Relaxed structures from a DFT study of Ni on Sc's site in Sc2O3 (Ia-3)

They can include metastable forms and reference structures, such as a clean host or a free molecule. Learned potentials proposed many of the starting structures, and made any amorphous part.

A periodic cell (NiO48Sc31, charge -1, atomic moments summing to 2 μB), relaxed in r2SCAN:
80
Lattice="0 0 -9.8336 0 9.8336 0 9.8336 0 0" pbc="T T T"
Sc 7.41 2.077 -9.829
O 3.528 1.29 -8.896
O 6.315 3.625 -8.899
O 1.393 6.206 -8.905
O 8.432 8.538 -8.898
O 8.895 1.397 -8.543
O 0.939 3.531 -8.544
O 5.853 6.315 -8.55
O 3.984 8.441 -8.549
O 6.205 0.929 -8.441
O 3.631 3.983 -8.435
O 8.543 5.85 -8.446
O 1.294 8.892 -8.435
Sc 0.006 7.41 -7.758
Sc 4.92 2.456 -7.732
Sc 2.104 4.924 -7.378
Sc 7.026 4.919 -7.385
Sc 2.791 9.829 -7.396
Sc 7.755 9.824 -7.414
Sc 9.831 2.44 -7.045
Sc 4.916 7.384 -7.031
O 1.29 0.937 -6.307
O 8.545 3.979 -6.318
O 3.629 5.858 -6.313
O 6.209 8.896 -6.318
O 3.981 1.398 -6.206
O 5.853 3.524 -6.207
O 0.933 6.316 -6.21
O 8.903 8.436 -6.208
O 8.441 1.289 -5.854
O 1.398 3.632 -5.855
O 6.31 6.204 -5.857
O 3.518 8.545 -5.858
Sc 4.915 0 -4.92
Sc 9.832 0 -4.92
Sc 2.456 2.104 -4.916
Sc 7.382 2.805 -4.919
Sc 4.915 4.917 -4.919
Sc 9.832 4.916 -4.92
Sc 2.449 7.029 -4.919
Sc 7.376 7.729 -4.923
O 6.312 1.288 -3.981
O 3.52 3.629 -3.983
O 8.433 6.201 -3.983
O 1.389 8.545 -3.986
O 0.929 1.396 -3.631
O 8.898 3.516 -3.628
O 3.978 6.31 -3.632
O 5.851 8.436 -3.634
O 3.623 0.937 -3.521
O 6.202 3.975 -3.525
O 1.286 5.853 -3.521
O 8.542 8.895 -3.532
Sc 4.914 2.45 -2.807
Sc 0.001 7.392 -2.793
Sc 2.805 4.915 -2.453
Sc 7.726 4.908 -2.46
Sc 2.076 0.008 -2.424
Sc 7.041 0.004 -2.443
Sc 9.826 2.422 -2.079
Sc 4.91 7.377 -2.108
O 8.538 0.942 -1.403
O 1.288 3.982 -1.393
O 6.2 5.85 -1.403
O 3.627 8.905 -1.396
O 5.847 1.392 -1.29
O 3.977 3.518 -1.289
O 8.892 6.301 -1.294
O 0.936 8.436 -1.296
O 1.4 1.295 -0.94
O 8.437 3.627 -0.933
O 3.516 6.209 -0.939
O 6.303 8.543 -0.943
Ni 0 0.001 -0.002
Sc 4.916 0 -0.002
Sc 2.441 2.792 -0.002
Sc 4.915 4.916 -0.003
Sc 9.833 4.916 -0.002
Sc 7.39 7.042 -0.002
Sc 2.421 7.755 -0.01

A periodic cell (NiO48Sc31, charge +1), relaxed in r2SCAN with forces of up to 0.17 eV/Å left:
80
Lattice="0 0 -9.8336 0 9.8336 0 9.8336 0 0" pbc="T T T"
Ni 0.001 -0.001 -9.832
Sc 7.402 2.068 -9.816
Sc 2.449 2.798 -9.8
O 8.567 8.615 -9.029
O 3.548 1.301 -8.906
O 6.328 3.621 -8.893
O 1.395 6.243 -8.895
O 9.031 1.271 -8.612
O 5.859 6.332 -8.56
O 1.221 9.035 -8.567
O 0.929 3.548 -8.541
O 3.92 8.446 -8.545
O 6.24 0.937 -8.442
O 3.623 3.976 -8.443
O 8.546 5.911 -8.444
Sc 0.014 7.395 -7.766
Sc 4.933 2.467 -7.721
Sc 2.804 0.046 -7.381
Sc 2.108 4.933 -7.367
Sc 7.031 4.934 -7.379
Sc 7.764 9.813 -7.399
Sc 0.041 2.456 -7.032
Sc 4.9 7.379 -7.032
O 1.297 0.93 -6.286
O 8.556 3.973 -6.333
O 3.621 5.864 -6.307
O 6.207 8.895 -6.331
O 3.975 1.398 -6.207
O 5.863 3.529 -6.209
O 0.94 6.33 -6.21
O 8.899 8.441 -6.241
O 8.445 1.287 -5.914
O 1.396 3.626 -5.856
O 6.303 6.208 -5.864
O 3.5 8.56 -5.861
Sc 4.917 0.002 -4.917
Sc 9.83 0.002 -4.916
Sc 2.468 2.115 -4.896
Sc 7.38 2.8 -4.931
Sc -0.001 4.917 -4.917
Sc 4.914 4.917 -4.922
Sc 2.455 7.032 -4.902
Sc 7.363 7.725 -4.941
O 6.333 1.275 -3.972
O 3.53 3.629 -3.966
O 8.436 6.213 -3.979
O 1.388 8.546 -3.924
O 0.934 1.396 -3.598
O 8.893 3.505 -3.624
O 3.97 6.302 -3.624
O 5.855 8.436 -3.625
O 3.623 0.941 -3.504
O 6.207 3.972 -3.53
O 1.274 5.861 -3.505
O 8.534 8.9 -3.549
Sc 4.933 2.452 -2.802
Sc 9.796 7.382 -2.802
Sc 2.794 4.904 -2.453
Sc 7.727 4.9 -2.469
Sc 7.033 9.795 -2.456
Sc 2.068 0.021 -2.441
Sc 9.814 2.434 -2.072
Sc 4.893 7.367 -2.11
O 1.282 3.925 -1.387
O 6.21 5.86 -1.398
O 3.589 8.9 -1.395
O 8.615 0.802 -1.271
O 5.912 1.386 -1.286
O 3.971 3.503 -1.277
O 8.902 6.289 -1.298
O 0.799 8.569 -1.217
O 8.441 3.594 -0.937
O 3.501 6.21 -0.94
O 6.286 8.536 -0.932
O 1.269 1.216 -0.81
Sc 4.915 0 0
Sc 0 4.92 -0.003
Sc 4.915 4.919 -0.003
Sc 7.381 7.033 -0.037
Sc 2.435 7.768 -0.018

A periodic cell (NiO48Sc31, charge +1, atomic moments summing to 1.9 μB), relaxed in r2SCAN with forces of up to 0.13 eV/Å left:
80
Lattice="0 0 -9.8336 0 9.8336 0 9.8336 0 0" pbc="T T T"
Sc 7.386 2.082 -9.816
Sc 2.449 2.795 -9.794
O 8.57 8.63 -9.025
O 3.535 1.293 -8.904
O 6.323 3.626 -8.897
O 1.399 6.227 -8.904
O 8.959 1.34 -8.579
O 5.863 6.33 -8.564
O 3.946 8.441 -8.554
O 0.933 3.546 -8.537
O 1.251 8.977 -8.493
O 6.223 0.931 -8.437
O 3.622 3.976 -8.439
O 8.547 5.914 -8.449
Sc 0.027 7.396 -7.751
Sc 4.929 2.465 -7.723
Sc 2.807 0.019 -7.379
Sc 7.759 0.004 -7.393
Sc 2.112 4.934 -7.366
Sc 7.034 4.935 -7.382
Sc 0.016 2.458 -7.035
Sc 4.909 7.379 -7.038
O 1.29 0.932 -6.305
O 8.552 3.982 -6.329
O 3.63 5.86 -6.311
O 6.21 8.896 -6.331
O 3.977 1.399 -6.207
O 5.856 3.531 -6.212
O 0.938 6.324 -6.209
O 8.895 8.44 -6.238
O 8.441 1.288 -5.881
O 1.397 3.625 -5.855
O 6.308 6.207 -5.861
O 3.512 8.551 -5.861
Sc -0.001 -0.001 -4.92
Sc 4.915 0 -4.92
Sc 2.467 2.11 -4.901
Sc 7.371 2.803 -4.931
Sc -0.001 4.916 -4.919
Sc 4.915 4.917 -4.918
Sc 2.459 7.03 -4.908
Sc 7.365 7.723 -4.938
O 6.318 1.282 -3.978
O 3.522 3.626 -3.978
O 8.434 6.208 -3.983
O 1.39 8.545 -3.957
O 0.936 1.393 -3.601
O 8.893 3.508 -3.629
O 3.975 6.302 -3.627
O 5.854 8.435 -3.632
O 3.622 0.937 -3.508
O 6.202 3.973 -3.526
O 1.279 5.851 -3.51
O 8.541 8.9 -3.534
Sc 4.921 2.454 -2.801
Sc 9.816 7.374 -2.802
Sc 2.798 4.898 -2.457
Sc 7.718 4.9 -2.472
Sc 7.024 9.814 -2.46
Sc 2.073 9.829 -2.445
Sc 9.804 2.436 -2.087
Sc 4.902 7.368 -2.116
O 1.284 3.918 -1.391
O 6.209 5.857 -1.398
O 3.609 8.902 -1.4
O 8.581 0.856 -1.345
O 5.885 1.393 -1.286
O 3.968 3.502 -1.275
O 8.897 6.286 -1.301
O 0.872 8.494 -1.259
O 8.431 3.605 -0.934
O 3.508 6.208 -0.941
O 6.296 8.54 -0.936
O 1.263 1.204 -0.813
Ni 0 0.001 -0.002
Sc 4.916 0 -0.002
Sc 4.914 4.917 -0.003
Sc 9.832 4.916 -0.003
Sc 7.382 7.039 -0.044
Sc 2.445 7.75 -0.022

A periodic cell (NiO48Sc31, charge +3), relaxed in r2SCAN with forces of up to 0.26 eV/Å left:
80
Lattice="0 0 -9.8336 0 9.8336 0 9.8336 0 0" pbc="T T T"
Ni 9.65 0.184 -9.824
Sc 2.446 2.818 -9.798
Sc 2.707 7.563 -9.792
O 8.48 8.707 -8.991
O 1.142 8.983 -8.976
O 3.526 1.298 -8.909
O 6.328 3.638 -8.89
O 1.419 6.254 -8.864
O 8.937 1.375 -8.624
O 5.843 6.334 -8.569
O 0.927 3.562 -8.545
O 3.626 3.988 -8.456
O 8.54 5.939 -8.454
O 3.947 8.452 -8.5
O 6.207 0.959 -8.448
Sc 9.8 7.338 -7.751
Sc 4.931 2.493 -7.726
Sc 7.713 0.015 -7.367
Sc 2.122 4.929 -7.36
Sc 7.029 4.934 -7.377
Sc 2.909 0.08 -7.329
Sc 0.036 2.469 -7.043
Sc 4.92 7.356 -7.001
O 1.292 0.836 -6.381
O 8.56 3.963 -6.36
O 3.618 5.871 -6.293
O 6.205 8.899 -6.319
O 3.985 1.389 -6.207
O 5.865 3.531 -6.218
O 0.927 6.333 -6.211
O 8.912 8.449 -6.248
O 8.478 1.283 -5.889
O 1.398 3.585 -5.876
O 6.314 6.207 -5.866
O 3.498 8.566 -5.828
Sc 0.004 4.88 -4.952
Sc 7.372 7.728 -4.959
Sc 2.465 2.107 -4.901
Sc 7.377 2.796 -4.943
Sc 4.921 4.908 -4.928
Sc 2.459 7.033 -4.884
Sc 0.008 9.829 -4.899
Sc 4.934 9.822 -4.898
O 6.332 1.269 -3.979
O 3.533 3.601 -3.998
O 8.443 6.194 -4.012
O 1.402 8.53 -3.725
O 0.956 1.397 -3.613
O 8.883 3.506 -3.648
O 3.965 6.286 -3.636
O 5.869 8.429 -3.642
O 3.626 0.928 -3.487
O 6.209 3.971 -3.531
O 1.271 5.816 -3.542
O 8.55 8.88 -3.533
Sc 9.746 7.265 -2.896
Sc 4.942 2.46 -2.814
Sc 2.804 4.859 -2.495
Sc 7.713 4.896 -2.48
Sc 7.019 9.79 -2.476
Sc 2.146 0.079 -2.416
Sc 4.932 7.349 -2.159
Sc 9.808 2.486 -2.108
O 1.281 3.948 -1.395
O 6.237 5.869 -1.404
O 3.58 8.836 -1.372
O 8.552 0.869 -1.293
O 5.884 1.385 -1.299
O 3.965 3.476 -1.292
O 8.937 6.351 -1.303
O 8.435 3.634 -0.951
O 3.57 6.134 -0.979
O 6.274 8.545 -0.955
O 1.181 1.261 -0.818
O 0.873 8.575 -0.575
Sc 4.926 0.023 -0.015
Sc 7.334 2.128 -0.005
Sc 0.008 4.924 -0.015
Sc 4.958 4.874 -0.023
Sc 7.355 7.064 -0.043

A periodic cell (NiO48Sc31, charge +3, atomic moments summing to 1.7 μB), relaxed in r2SCAN with forces of up to 0.12 eV/Å left:
80
Lattice="0 0 -9.8336 0 9.8336 0 9.8336 0 0" pbc="T T T"
Sc 7.392 2.079 -9.814
Sc 2.455 2.794 -9.792
O 8.563 8.624 -9.032
O 3.541 1.295 -8.901
O 6.332 3.626 -8.89
O 1.4 6.236 -8.902
O 9.028 1.267 -8.627
O 5.859 6.336 -8.566
O 3.918 8.442 -8.555
O 1.208 9.026 -8.567
O 0.933 3.544 -8.541
O 6.235 0.931 -8.435
O 3.628 3.978 -8.435
O 8.549 5.916 -8.446
Sc 0.021 7.393 -7.756
Sc 4.934 2.465 -7.719
Sc 2.793 0.04 -7.382
Sc 2.117 4.938 -7.369
Sc 7.044 4.938 -7.382
Sc 7.753 9.81 -7.395
Sc 0.042 2.455 -7.042
Sc 4.897 7.38 -7.049
O 1.294 0.932 -6.295
O 8.56 3.974 -6.339
O 3.629 5.865 -6.31
O 6.206 8.888 -6.336
O 3.976 1.398 -6.208
O 5.86 3.527 -6.207
O 0.941 6.333 -6.208
O 8.9 8.431 -6.238
O 8.441 1.284 -5.919
O 1.399 3.628 -5.861
O 6.307 6.204 -5.866
O 3.496 8.561 -5.865
Sc 4.916 0 -4.919
Sc 9.832 -0.001 -4.92
Sc 2.463 2.118 -4.902
Sc 7.378 2.788 -4.938
Sc 4.915 4.917 -4.919
Sc 9.832 4.916 -4.919
Sc 2.452 7.045 -4.9
Sc 7.369 7.715 -4.938
O 6.335 1.273 -3.974
O 3.523 3.629 -3.974
O 8.432 6.205 -3.977
O 1.389 8.55 -3.92
O 0.931 1.401 -3.601
O 8.89 3.499 -3.63
O 3.97 6.307 -3.632
O 5.856 8.435 -3.631
O 3.625 0.945 -3.503
O 6.202 3.968 -3.529
O 1.271 5.858 -3.5
O 8.538 8.9 -3.544
Sc 4.933 2.454 -2.79
Sc 9.79 7.378 -2.795
Sc 2.788 4.896 -2.455
Sc 7.713 4.894 -2.469
Sc 7.039 9.792 -2.457
Sc 2.078 0.022 -2.443
Sc 9.811 2.44 -2.082
Sc 4.897 7.368 -2.121
O 1.282 3.916 -1.393
O 6.203 5.855 -1.403
O 3.597 8.902 -1.403
O 8.622 0.807 -1.271
O 5.913 1.391 -1.284
O 3.972 3.497 -1.273
O 8.897 6.289 -1.298
O 0.804 8.565 -1.212
O 8.43 3.596 -0.936
O 3.498 6.207 -0.947
O 6.291 8.538 -0.938
O 1.269 1.21 -0.806
Ni 0 0 -0.003
Sc 4.916 0 -0.002
Sc 4.915 4.917 -0.003
Sc 9.832 4.916 -0.002
Sc 7.376 7.04 -0.046
Sc 2.439 7.753 -0.024

A periodic cell (NiO48Sc31, charge -3), relaxed in r2SCAN:
80
Lattice="0 0 -9.8336 0 9.8336 0 9.8336 0 0" pbc="T T T"
Sc 2.374 2.778 -9.766
Sc 4.905 4.892 -9.829
Sc 9.82 4.932 -9.83
Sc 7.38 7.03 -9.805
Sc 2.414 7.751 -9.812
Sc 4.93 9.829 -9.829
Ni 0.349 1.142 -9.611
O 3.566 1.29 -8.883
O 6.305 3.608 -8.901
O 1.386 6.202 -8.913
O 8.273 8.443 -8.734
O 8.779 1.478 -8.458
O 0.902 3.654 -8.465
O 5.837 6.276 -8.531
O 4.036 8.453 -8.534
O 6.201 0.928 -8.441
O 3.622 3.972 -8.413
O 8.529 5.798 -8.447
O 1.365 8.762 -8.305
Sc 9.807 7.428 -7.755
Sc 4.93 2.439 -7.734
Sc 2.776 0.003 -7.41
Sc 2.091 4.949 -7.378
Sc 7.029 4.887 -7.384
Sc 7.737 9.819 -7.401
Sc 0.043 2.429 -7.034
Sc 4.932 7.385 -7.023
O 1.303 0.931 -6.271
O 8.539 3.971 -6.292
O 3.641 5.858 -6.306
O 6.211 8.893 -6.296
O 3.989 1.401 -6.196
O 5.858 3.513 -6.193
O 0.925 6.302 -6.212
O 8.905 8.438 -6.163
O 6.317 6.192 -5.85
O 3.535 8.535 -5.854
O 8.454 1.291 -5.808
O 1.419 3.628 -5.828
Sc 9.825 0 -4.899
Sc 2.456 2.088 -4.9
Sc 7.399 2.801 -4.893
Sc -0.001 4.901 -4.919
Sc 4.918 4.909 -4.91
Sc 2.447 7.012 -4.94
Sc 7.388 7.72 -4.912
Sc 4.913 9.827 -4.928
O 1.374 8.515 -4.059
O 6.288 1.286 -3.991
O 3.523 3.625 -3.966
O 8.431 6.186 -3.994
O 0.944 1.374 -3.646
O 8.907 3.53 -3.616
O 3.975 6.306 -3.623
O 5.843 8.414 -3.644
O 3.636 0.912 -3.539
O 6.199 3.97 -3.513
O 1.298 5.829 -3.541
O 8.537 8.868 -3.513
Sc 4.893 2.439 -2.796
Sc 0.018 7.37 -2.802
Sc 7.025 0.004 -2.456
Sc 7.728 4.917 -2.451
Sc 2.121 9.745 -2.465
Sc 2.808 4.92 -2.423
Sc 0.035 2.413 -2.069
Sc 4.924 7.368 -2.094
O 8.442 1.075 -1.582
O 1.296 4.018 -1.357
O 6.189 5.835 -1.395
O 1.119 8.249 -1.41
O 3.685 8.888 -1.395
O 5.807 1.377 -1.292
O 3.977 3.527 -1.286
O 8.871 6.33 -1.294
O 1.623 1.274 -1.106
O 6.326 8.531 -0.952
O 8.404 3.688 -0.937
O 3.537 6.203 -0.917
Sc 7.43 2.086 -0.05

A periodic cell (NiO48Sc31, charge -2, atomic moments summing to 1 μB), relaxed in r2SCAN with forces of up to 0.12 eV/Å left:
80
Lattice="0 0 -9.8336 0 9.8336 0 9.8336 0 0" pbc="T T T"
Sc 2.436 2.794 -9.814
Sc 7.384 7.036 -9.813
Sc 4.933 9.826 -9.831
Ni 0.5 0.584 -9.317
O 3.563 1.299 -8.895
O 6.306 3.617 -8.905
O 1.393 6.214 -8.891
O 8.272 8.449 -8.734
O 8.808 1.463 -8.496
O 0.928 3.567 -8.537
O 5.842 6.291 -8.539
O 4.003 8.454 -8.534
O 6.196 0.94 -8.441
O 3.627 3.981 -8.431
O 8.545 5.803 -8.448
O 1.306 8.865 -8.401
Sc 9.795 7.422 -7.764
Sc 4.929 2.454 -7.731
Sc 2.795 0.018 -7.401
Sc 2.095 4.933 -7.382
Sc 7.028 4.899 -7.388
Sc 7.726 9.83 -7.397
Sc 0.021 2.436 -7.031
Sc 4.927 7.388 -7.026
O 1.3 0.935 -6.271
O 8.541 3.973 -6.303
O 3.631 5.856 -6.314
O 6.204 8.901 -6.295
O 3.981 1.403 -6.201
O 5.857 3.522 -6.198
O 0.924 6.312 -6.22
O 8.911 8.445 -6.17
O 1.405 3.631 -5.852
O 6.315 6.201 -5.857
O 3.526 8.543 -5.862
O 8.456 1.298 -5.82
Sc 9.828 0 -4.901
Sc 2.455 2.099 -4.901
Sc 7.388 2.804 -4.904
Sc 4.919 4.919 -4.914
Sc 9.829 4.918 -4.929
Sc 2.444 7.024 -4.937
Sc 7.383 7.73 -4.914
Sc 4.909 9.829 -4.915
O 6.294 1.29 -3.985
O 3.522 3.633 -3.973
O 8.426 6.191 -3.991
O 1.383 8.538 -4.04
O 0.941 1.39 -3.63
O 8.903 3.532 -3.626
O 3.977 6.316 -3.63
O 5.849 8.431 -3.637
O 3.621 0.925 -3.528
O 6.203 3.975 -3.516
O 1.293 5.837 -3.547
O 8.542 8.882 -3.513
Sc 4.9 2.443 -2.806
Sc 0.018 7.378 -2.801
Sc 7.046 0.017 -2.445
Sc 2.805 4.929 -2.445
Sc 7.732 4.92 -2.448
Sc 2.086 9.785 -2.43
Sc 0.001 2.431 -2.108
Sc 4.924 7.382 -2.103
O 8.469 1.083 -1.528
O 1.298 3.996 -1.38
O 6.194 5.844 -1.403
O 1.104 8.264 -1.401
O 3.67 8.909 -1.392
O 5.81 1.385 -1.29
O 3.976 3.529 -1.29
O 8.881 6.321 -1.294
O 1.493 1.297 -1.009
O 6.324 8.54 -0.951
O 8.444 3.664 -0.922
O 3.535 6.206 -0.931
Sc 7.403 2.082 -0.038
Sc 0.001 4.936 -0.008
Sc 4.916 4.911 -0.002
Sc 2.429 7.74 -0.007

A periodic cell (NiO48Sc31, atomic moments summing to 1 μB), relaxed in r2SCAN:
80
Lattice="0 0 -9.8336 0 9.8336 0 9.8336 0 0" pbc="T T T"
Sc 2.439 2.789 -9.809
Sc 2.439 7.761 -9.816
O 8.551 8.595 -9.002
O 3.536 1.289 -8.898
O 6.322 3.625 -8.902
O 1.403 6.201 -8.905
O 9 1.289 -8.631
O 5.864 6.324 -8.559
O 0.931 3.535 -8.538
O 3.987 8.44 -8.549
O 6.239 0.934 -8.449
O 3.626 3.973 -8.437
O 8.546 5.892 -8.45
O 1.316 8.886 -8.417
Sc 0.039 7.395 -7.75
Sc 4.932 2.46 -7.729
Sc 2.806 0 -7.379
Sc 2.114 4.925 -7.37
Sc 7.034 4.927 -7.39
Sc 7.771 9.812 -7.42
Sc 0.028 2.439 -7.046
Sc 4.917 7.377 -7.031
O 1.297 0.933 -6.293
O 8.557 3.972 -6.335
O 3.629 5.859 -6.307
O 6.215 8.896 -6.334
O 3.987 1.401 -6.201
O 5.86 3.53 -6.212
O 0.941 6.316 -6.201
O 8.901 8.434 -6.229
O 8.442 1.286 -5.906
O 1.393 3.621 -5.86
O 6.311 6.203 -5.86
O 3.517 8.546 -5.851
Sc 4.916 0 -4.919
Sc 9.832 0 -4.92
Sc 2.464 2.105 -4.906
Sc 7.377 2.803 -4.935
Sc -0.001 4.916 -4.919
Sc 4.915 4.917 -4.919
Sc 2.455 7.031 -4.903
Sc 7.368 7.728 -4.934
O 6.314 1.287 -3.987
O 3.519 3.63 -3.979
O 8.438 6.212 -3.978
O 1.388 8.547 -3.933
O 0.93 1.398 -3.609
O 8.89 3.517 -3.637
O 3.971 6.303 -3.626
O 5.845 8.432 -3.637
O 3.617 0.937 -3.505
O 6.202 3.973 -3.531
O 1.275 5.86 -3.503
O 8.535 8.899 -3.546
Sc 4.914 2.457 -2.808
Sc 9.803 7.393 -2.792
Sc 7.026 -0.001 -2.46
Sc 7.716 4.907 -2.469
Sc 2.061 0.021 -2.418
Sc 2.798 4.907 -2.448
Sc 9.793 2.437 -2.088
Sc 4.898 7.373 -2.11
O 8.515 0.947 -1.421
O 1.285 3.941 -1.389
O 6.205 5.86 -1.401
O 3.593 8.9 -1.389
O 5.845 1.393 -1.29
O 3.967 3.508 -1.28
O 8.898 6.297 -1.3
O 0.831 8.545 -1.207
O 8.428 3.632 -0.933
O 3.509 6.209 -0.936
O 6.295 8.544 -0.941
O 1.281 1.238 -0.836
Ni -0.001 0 -0.002
Sc 4.916 0 -0.002
Sc 7.391 2.072 -0.023
Sc 4.915 4.916 -0.003
Sc 9.832 4.916 -0.002
Sc 7.392 7.045 -0.03

A periodic cell (NiO48Sc31, atomic moments summing to 2.9 μB), relaxed in r2SCAN with forces of up to 0.10 eV/Å left:
80
Lattice="0 0 -9.8336 0 9.8336 0 9.8336 0 0" pbc="T T T"
Sc 2.448 2.798 -9.818
Sc 2.437 7.753 -9.824
O 8.497 8.567 -8.956
O 3.537 1.291 -8.896
O 6.32 3.622 -8.901
O 1.398 6.207 -8.902
O 8.978 1.332 -8.606
O 5.861 6.319 -8.554
O 0.932 3.527 -8.544
O 3.974 8.443 -8.547
O 1.287 8.915 -8.45
O 6.234 0.933 -8.45
O 3.628 3.975 -8.438
O 8.546 5.878 -8.448
Sc 4.931 2.458 -7.728
Sc 0.025 7.397 -7.749
Sc 2.799 0.005 -7.384
Sc 2.109 4.923 -7.373
Sc 7.032 4.921 -7.387
Sc 7.755 9.813 -7.407
Sc 0.019 2.447 -7.036
Sc 4.913 7.377 -7.03
O 1.294 0.938 -6.295
O 8.552 3.972 -6.325
O 3.626 5.859 -6.309
O 6.213 8.897 -6.329
O 3.98 1.399 -6.203
O 5.86 3.527 -6.21
O 0.941 6.316 -6.206
O 8.9 8.439 -6.224
O 8.444 1.285 -5.894
O 1.394 3.624 -5.859
O 6.309 6.204 -5.863
O 3.517 8.548 -5.857
Sc -0.001 -0.001 -4.918
Sc 4.916 0 -4.919
Sc 2.461 2.107 -4.906
Sc 7.378 2.803 -4.929
Sc 4.916 4.917 -4.92
Sc 9.833 4.917 -4.919
Sc 2.453 7.029 -4.91
Sc 7.37 7.727 -4.931
O 6.315 1.285 -3.982
O 3.523 3.629 -3.976
O 8.437 6.209 -3.98
O 1.389 8.546 -3.944
O 0.931 1.395 -3.615
O 8.89 3.517 -3.633
O 3.971 6.306 -3.628
O 5.85 8.434 -3.635
O 3.619 0.936 -3.51
O 6.205 3.974 -3.529
O 1.279 5.862 -3.512
O 8.537 8.896 -3.543
Sc 4.918 2.455 -2.808
Sc 9.81 7.387 -2.803
Sc 2.798 4.91 -2.452
Sc 7.723 4.91 -2.466
Sc 7.032 9.828 -2.455
Sc 2.075 0.021 -2.432
Sc 9.805 2.437 -2.09
Sc 4.901 7.375 -2.109
O 8.544 0.918 -1.389
O 1.285 3.955 -1.389
O 6.203 5.857 -1.402
O 3.596 8.899 -1.39
O 5.857 1.39 -1.291
O 3.97 3.515 -1.284
O 8.899 6.306 -1.294
O 0.854 8.501 -1.233
O 1.334 1.266 -0.883
O 8.433 3.626 -0.937
O 3.511 6.21 -0.938
O 6.295 8.542 -0.942
Sc 4.915 -0.001 -0.003
Ni 9.832 -0.001 -0.003
Sc 7.395 2.08 -0.015
Sc 4.917 4.917 -0.002
Sc 9.831 4.917 -0.002
Sc 7.383 7.034 -0.021

A periodic cell (NiO48Sc31, charge +2, atomic moments summing to 0.9 μB), relaxed in r2SCAN:
80
Lattice="0 0 -9.8336 0 9.8336 0 9.8336 0 0" pbc="T T T"
Sc 7.401 2.071 -9.821
Sc 2.45 2.796 -9.804
O 8.561 8.621 -9.04
O 3.545 1.297 -8.906
O 6.332 3.62 -8.899
O 1.395 6.238 -8.904
O 9.037 1.268 -8.629
O 5.863 6.331 -8.566
O 3.917 8.444 -8.556
O 1.212 9.034 -8.57
O 0.932 3.542 -8.545
O 6.238 0.934 -8.446
O 3.625 3.971 -8.443
O 8.549 5.913 -8.45
Sc 0.02 7.397 -7.768
Sc 4.939 2.466 -7.724
Sc 2.795 0.039 -7.388
Sc 2.112 4.937 -7.375
Sc 7.039 4.929 -7.387
Sc 7.76 9.813 -7.406
Sc 0.037 2.451 -7.042
Sc 4.9 7.378 -7.046
O 1.295 0.933 -6.294
O 8.559 3.969 -6.338
O 3.627 5.862 -6.315
O 6.209 8.892 -6.34
O 3.973 1.397 -6.214
O 5.864 3.525 -6.21
O 0.94 6.331 -6.217
O 8.899 8.438 -6.246
O 8.444 1.282 -5.922
O 1.398 3.624 -5.868
O 6.308 6.204 -5.873
O 3.5 8.559 -5.872
Sc 4.917 -0.001 -4.924
Sc 2.466 2.113 -4.9
Sc 7.38 2.792 -4.937
Sc -0.001 4.917 -4.923
Sc 4.916 4.916 -4.924
Sc 2.453 7.037 -4.909
Sc 7.367 7.72 -4.946
Sc 0 9.831 -4.922
O 6.333 1.271 -3.976
O 3.526 3.627 -3.975
O 8.434 6.208 -3.98
O 1.391 8.547 -3.925
O 0.934 1.394 -3.601
O 8.893 3.5 -3.631
O 3.97 6.306 -3.635
O 5.859 8.434 -3.633
O 8.537 8.898 -3.552
O 3.624 0.94 -3.508
O 6.206 3.969 -3.533
O 1.273 5.864 -3.509
Sc 4.934 2.452 -2.801
Sc 9.795 7.381 -2.804
Sc 2.791 4.902 -2.461
Sc 7.722 4.894 -2.473
Sc 7.037 9.793 -2.459
Sc 2.072 0.02 -2.441
Sc 9.813 2.433 -2.08
Sc 4.895 7.365 -2.12
O 1.283 3.918 -1.396
O 6.208 5.858 -1.405
O 3.595 8.899 -1.402
O 8.621 0.798 -1.279
O 5.916 1.388 -1.29
O 3.97 3.501 -1.281
O 8.9 6.289 -1.303
O 0.8 8.56 -1.219
O 8.438 3.593 -0.943
O 3.501 6.208 -0.948
O 6.289 8.534 -0.941
O 1.271 1.209 -0.805
Sc -0.001 4.916 -0.007
Sc 4.917 4.916 -0.006
Sc 7.382 7.034 -0.044
Sc 2.435 7.759 -0.027
Sc 4.916 9.831 -0.008
Ni 9.832 9.83 -0.008
